According to SevenNet-0+D3(BJ) (machine-learned potential), TiAg₃LiSe₃S [R3m] has an ω_max(Γ) of the simulation cell of 372.1 cm-1.

According to DFT-PBEsol, MoAl₄ intermetallic [I4/m] has a frequency of the lowest Γ-point optical mode (negative values denote imaginary frequencies) of 200.2 cm-1.

According to vdW-DF3-opt1, YFCl2 [P63/mmc] (on the lattice of YFBr2) has a frequency of the lowest Γ-point optical mode (negative values denote imaginary frequencies) of 12.34 cm-1.

According to DFT-PBEsol, ordered Si₀.₅Ge₀.₅O₂ [P1] (under biaxial strain of +1% in the (100) plane) has a calculated lowest direct band-gap energy E_dir of 4.302 eV.

According to HSE06+D3(BJ), titanium tritelluride (TiTe₃) [P2₁/m] has a calculated band-gap energy of 0.00 eV.

At the PET-OMAD-S (machine-learned potential) level, ordered LiAlSi₀.₂₅Ge₀.₇₅ [P-43m] shows a K0 of 59 GPa.

At the PET-OMAD-S (machine-learned potential) level, Ga₄CdSb₄Te [R3m] shows a formation enthalpy of -0.16 eV atom⁻¹.

According to r²SCAN+SOC, palladium silicide (Pd₂Si) [P4/nmm] has an atomic volume of 14.6 Å^3/atom. In the lab, Pd2Si (P-62m) shows a volume of 13.94 Å³/atom (diffraction).

At the hybrid DFT (HSE06) level, RuMo2Al [Ama2] shows a calculated band-gap energy of 0.00 eV.

At the PET-MAD-S 1.6 (machine-learned potential) level, AlAgSTe [I2₁2₁2₁] (remark: without LO-TO splitting) shows a top zone-centre optical mode of 401 cm-1.

At the DFT (r2SCAN) level, ScV2B6 [P6/mmm] shows a lattice constant a of 5.239 Å, a length of lattice vector c of 3.181 Å, a crystal density of 4.649 g/cm^3 and an avg. NN distance rNN of 1.920 Å.

According to hybrid DFT (HSE06), Ag₂BeGeSe₄ [I-42m] has an atomic volume of 23.1 Å^3/atom.

At the r²SCAN+rVV10 level, the cesium indium bromide CsInBr₃ [Imm2] (under biaxial strain of -1.5% in the (001) plane) shows a calculated band-gap energy of 3.06 eV.

According to DFT-PBEsol, TiRhCuAl [F-43m] has a formation enthalpy of -0.63 eV atom⁻¹.

According to DFT-PBEsol, L21 Fe₂MnSi has an average DOS within approximately ±0.2 eV of the Fermi level of 0.996 states/eV per atom, an avg. Fermi velocity vF of 1.356 10⁵ m/s, a spin polarization near the Fermi level of 98.13 % and a largest on-site spin moment of 2.412 μB.

At the SevenNet-l3i5 (machine-learned potential) level, the potassium rubidium fluoride KRb₂F₃ [I4/mmm] shows a formation enthalpy of -2.47 eV atom⁻¹.

According to PBE0, the cadmium lead oxide CdPbO₃ [R-3] (lattice parameters set to CdSnO₃ values) has a calculated band-gap energy of 2.13 eV.

At the DFT (r2SCAN) level, ZrSc [Pbcm] (2 + 2 superlattice) shows an average DOS within approximately ±0.4 eV of the Fermi level of 1.201 states/eV per atom.

At the PET-OMAD-S (machine-learned potential) level, AlGa₂NAs₂ [P3m1] shows a VRH shear modulus G of 33.74 GPa, a modulus of elasticity (Hill average) of 88.97 GPa, an elastic stiffness c11 of 119.7 GPa, an elastic stiffness c12 of 63.27 GPa, an elastic stiffness c13 of 50.04 GPa and an elastic stiffness c33 of 174.2 GPa.

At the DFT (LDA) level, titanium digermanide (TiGe₂) [I4/mmm] shows an atomic volume of 15.3 Å^3/atom. When TiGe2 (Fddd) is measured, the volume is 15.97 Å³/atom (diffraction).

According to hybrid DFT (HSE06), open-framework Si (Si24) [Cmcm] (+1% biaxial strain in the (010) plane) has a frequency of the lowest Γ-point optical mode (negative values denote imaginary frequencies) of 63.74 cm-1.

At the DFT (r2SCAN) level, ordered Rb₀.₅Li₀.₅GaS₂ [I-4] (under biaxial strain of +2% in the (100) plane) shows an E_strained − E_unstrained of 3.213 meV atom⁻¹ and a ⟨σ∥⟩ (tension positive) of 1.053 GPa.

At the BEEF-vdW level, Ni₂Sn intermetallic [Fd-3m] shows a VRH shear modulus G of 28.53 GPa, a modulus of elasticity (Hill average) of 79.32 GPa, an elastic stiffness c11 of 136.0 GPa, an elastic stiffness c12 of 112.6 GPa, an elastic stiffness c44 of 51.13 GPa and a Hill-averaged Poisson ratio of 0.390.

At the DFT (LDA) level, Ti2MoSi6 [C222] shows an atomic volume of 13.3 Å^3/atom.